Mo4MnGaSe8 (F-43m) / HSE06 / net magnetization 0.29 Bohr magnetons per atom
monoclinic Ni7Pt3Fe2 (No. 12) / PBEsol+SOC / net magnetization 0.94 Bohr magnetons per atom
cubic AlPtMn6 (No. 200) / v2-sregTM / net magnetization 2.64 Bohr magnetons per atom
V2NiB2 (Pnnm) / PBE / net magnetization 0.00 Bohr magnetons per atom
FeCo2Sn (P4/mmm) / LDA (VWN) / net magnetization 1.25 Bohr magnetons per atom [expt.: FeCo2Sn (Fm-3m): saturation moment per atom = 1.295 μB (film, 5 K, magnetometry)]
tetragonal Ag3CoSc4 (No. 123), uniaxially strained by +3.6% along [001], zero transverse strain / AM05 / net magnetization 0.00 Bohr magnetons per atom
orthorhombic Cu2MnB4 (No. 71) / LDA / net magnetization 0.23 Bohr magnetons per atom
hexagonal Al3FeZr2 (No. 194) / HSE06 (remark: not the ground state; doubtful) / net magnetization 0.58 Bohr magnetons per atom
monoclinic Ag2Mn3Rh (No. 6) / PBEsol / net magnetization 0.57 Bohr magnetons per atom
rhombohedral ErKO2 (No. 166), uniaxially strained by +1.6% along [0001], zero transverse strain / PBEsol / net magnetization 0.75 Bohr magnetons per atom
tetragonal Fe4LaCaGe4 (No. 123) / HSE06 (remark: doubtful: the cell isn't fully relaxed) / net magnetization 1.20 Bohr magnetons per atom
hexagonal GaMnHfC (No. 187) / WC / net magnetization 0.30 Bohr magnetons per atom
orthorhombic NiSeO3 (No. 62), -1.5% (001) biaxial strain / HSE06 (remark: not the ground state) / net magnetization 0.40 Bohr magnetons per atom
CoCu6 (Fmmm) / PBEsol / net magnetization 0.22 Bohr magnetons per atom
Ta2MnPd9 (I4/mmm), -1.2% uniaxial strain along [100] / HSE06 (remark: not the ground state) / net magnetization 0.43 Bohr magnetons per atom
FeGaO3 (P63/mmc), spins up-up-down-down / HSE06 / net magnetization 0.00 Bohr magnetons per atom [expt.: FeGaO3 (orthorhombic Pc2_1n, Pna21): saturation moment per atom = 0.09 μB (ceramic, 5 K, vibrating sample magnetometry)]